Crystal  Space group  System  Method  Remark  Result  experiment
half-Heusler ZrCoBi  -  point defect V_Zr^{0}, 24 atoms per supercell, pure elements as reference  DFT-r2SCAN  -  energy of formation 3.42 eV  -
SnGeS4  -  nanosheet  LAK  -  calculated largest gap near EF 1.896 eV; calculated gap between the highest occupied and lowest unoccupied levels 1.896 eV  -
CaLi2  I4/mmm, tetragonal  -  DFT-PBEsol  -  volume 27.1 Å³ per atom  CaLi2 (Fd-3m): volume = 28.94 Å³/atom (diffraction)
SnSb2Te4  R-3m, rhombohedral  nanosheet, 2 ML  DFT (LDA)  -  cleavage energy 0.38 J m⁻²  -
In  -  (001) film, about 9 Å thick, with Ga for the outermost In  DFT-PBEsol  -  avg. NN distance rNN 2.975 Å; separation of the outermost nuclei along the surface normal 5.408 Å; shortest interatomic distance between a substituted site and the remainder of the film 2.975 Å  -
L10 NiCu  -  (1 0 1) surface, 8.0 Å thick layer  DFT-PBE  doubtful: it includes the strain energy of another functional's geometry  γ_surf 1.87 J m⁻²  -
Sn2GeSiC2N8  Pm, monoclinic  -  DFT-PBE  doubtful: the cell and its end members may not have kept one structure  alloy formation enthalpy from the Pm parent compounds Sn2GeSi3N8 and Sn2GeC3N8 13.23 meV per atom  -
MnP-type PdSn  -  (1 0 0) surface, 9.1 Å thick layer  DFT-r2SCAN  -  γ_surf 1.28 J m⁻²  -
trigonal tellurium  P3_221, trigonal  point defect V_Te^{0}, (0001)-oriented, in-plane biaxial strain of +1%, supercell size 27 atoms  PBE+D3(BJ)  doubtful  net spin magnetic moment per cell 0.201 μ_B; largest atomic spin magnetic moment 0.028 μ_B  -
L-SbOF  Pnma  -  HSE06@PBE  -  calculated largest gap near EF 4.223 eV; calculated gap between the highest occupied and lowest unoccupied levels 4.223 eV  -
TiHf3C3N  R3m, rhombohedral  point defect V_N^{0}, 32 atoms per supercell, pure elements as reference  DFT (LDA)  doubtful: it includes the strain energy of another functional's geometry  energy of formation 4.63 eV  -
zinc-blende GaP  F-43m  neutral P vacancy, 32-atom cell  DFT-r2SCAN  -  average outward relaxation of the first-neighbor shell around the defect -0.152 Å; maximum atomic displacement in the host lattice 0.152 Å  -